Computed values

| Compound | Symmetry | Case | experiment | Theory | Remark | Result |
|---|---|---|---|---|---|---|
| HgCa₂Sb | Fm-3m | biaxial ε∥ = +1%, (111) plane | - | DFT-LDA | - | volume per atom 25.6 Å^3/atom |
| LiCaO₂ | P4/mmm | - | - | GGA-PBEsol | - | volume per atom 11.3 Å^3/atom |
| CsCl-type RuAl | - | - | - | GGA-PBE | - | DOS within ~0.2 eV of EF 0.820 states/eV per atom; mean carrier speed at the Fermi energy 5.402 10⁵ m/s; Drude ħω_p (rms average over x, y and z) 7.720 eV; directionally averaged resistivity–mean free path product 5.593 10⁻¹⁶ Ω m² |
| ZnCd₂MgO₄ | P3m1 | biaxial ε∥ = -1%, (11-20) plane | - | HSE06@PBE | - | calculated direct band gap 1.769 eV |
| Nb2WVO8 | Cmm2 | -4.5% biaxial strain in the (001) plane, other dimensions held | - | DFT-LDA | - | DOS within ~0.4 eV of EF 0.449 states/eV per atom; spin polarization around the Fermi energy 13.62 %; highest spin magnetic moment among all atomic sites 1.359 μ_B |
| Co | Fm-3m | +1.5% uniaxial strain along [111], other dimensions held | Co (cubic close-packed (fcc), nanocrystalline, Fm-3m): ordered moment 1.8 μB (film, 21.6 nm, for Co, 300 K, SQUID magnetometry) | PW91 | - | DOS within ~0.2 eV of EF 1.200 states/eV per atom; mean carrier speed at the Fermi energy 3.658 10⁵ m/s; spin polarization around the Fermi energy -74.36 %; highest spin magnetic moment among all atomic sites 1.725 μ_B |
| MnBaSb₂ | I4/mmm | external pressure of 8 GPa | - | WC | - | magnetic moment per atom 0.00 Bohr magnetons per atom |
| GaCuS₂ | R-3m | - | - | GGA-PBEsol | - | formation enthalpy -0.39 eV/atom |
| wurtzite GaN | - | - | highest zone-centre phonon 692 cm⁻¹ (300 K, inelastic x-ray scattering) | vdW-DF2 | without LO-TO splitting | maximum zone-center phonon frequency (no LO-TO splitting) 615 cm⁻¹ |
| VWO₄ | Pmn2₁ | biaxial ε∥ = -1.5%, (010) plane | - | GGA-PBE | - | DOS within ~0.4 eV of EF 0.436 states/eV per atom; spin polarization around the Fermi energy 35.56 %; highest spin magnetic moment among all atomic sites 1.487 μ_B; E_strain 4.895 meV/atom; average in-plane stress (tensile positive) -4.426 GPa |
| MnP-type IrSi | - | - | volume 13.99 Å³/atom (diffraction) | GGA-PBEsol | - | volume per atom 14.0 Å^3/atom |
| ordered Sn₀.₁₂₅Si₀.₈₇₅ | P-43m | - | - | PBEsol0 | - | calculated energy band gap 1.32 eV |
| AuAgTl6 | R-3m | - | - | GGA-PBEsol | doubtful | DOS within ~0.2 eV of EF 0.444 states/eV per atom |
| Cu2ZnSnSe4 | I-42m | +1.5% biaxial strain in the (100) plane, other dimensions held | - | GGA-PBEsol | - | mean nearest-neighbor separation 2.444 Å; minimum first-shell coordination distance d_min of Sn 2.612 Å; d_max from Sn to its first coordination shell 2.612 Å |
| PdSe2 | Pa-3 | - | - | optB88-vdW | doubtful: it includes the strain energy of another functional's geometry | formation enthalpy -0.24 eV/atom |
| GdPtHgCd | F-43m | - | - | GGA-PBEsol | - | DOS within ~0.2 eV of EF 0.599 states/eV per atom; mean carrier speed at the Fermi energy 6.630 10⁵ m/s; spin polarization around the Fermi energy -1.66 %; highest spin magnetic moment among all atomic sites 6.977 μ_B |
| 1T-SnSe2 | P-3m1 | - | a = 3.811, c = 6.137 Å (powder X-ray diffraction), density 6.01 g/cm³ (trigonal) | PBE+D3(BJ) | - | a-axis lattice constant 3.840 Å; c-axis lattice parameter 6.009 Å; calculated density 5.988 g cm⁻³; mean nearest-neighbor separation 2.730 Å |
| ZnMn₃F₈ | P-42m | uniaxial strain ε = -1.2% along [001] | - | SevenNet-0 (machine-learned potential) | - | volume per atom 12.1 Å^3/atom |
| Nb₆Zr₂C₃N₅ | P3m1 | biaxial ε∥ = -1.5%, (0001) plane | - | GGA-PBE | - | calculated energy band gap 0.00 eV |
| ordered CuCl₀.₅I₀.₅ | P4mm | - | - | MACE-MPA-0+D3(BJ) (machine-learned potential) | - | volume per atom 21.4 Å^3/atom |
| wurtzite-derived ZnSiN₂ | - | uniaxial strain ε = +1% along [100] | - | HSE06@PBE | - | calculated energy band gap 4.84 eV |
| InCuGeSe₄ | I-4 | biaxial ε∥ = +2%, (001) plane | - | AM05 | - | E_strain 2.287 meV/atom; average in-plane stress (tensile positive) 0.714 GPa |
| ordered Si₀.₅Ge₀.₅ | Pmma | biaxial ε∥ = -1.2%, (100) plane | - | GFN1-xTB (tight binding) | - | E_strain 3.128 meV/atom; average in-plane stress (tensile positive) -1.782 GPa |
| ZrGeO₄ | P-4m2 | - | - | r2SCAN meta-GGA | - | calculated direct band gap 1.763 eV |